Simulation summary

Within DD-PBE0, Co incorporated on the Al sublattice (Co$_{\mathrm{Al}}$) in AgAlO$_{2}$ (Pna2$_{1}$) (1 of 8 replaced) is found to have a theoretical largest spacing between adjacent energy levels near the Fermi level of 3.050 eV, a theoretical ε(lowest unoccupied) − ε(highest occupied) of 3.050 eV, a net spin magnetic moment per cell of 4 Bohr magnetons and a largest local spin magnetic moment μ$_{spin}$ of 3.093 Bohr magnetons. When undoped AgAlO2 (Pna21) is measured, the band gap is 2.95 eV (powder).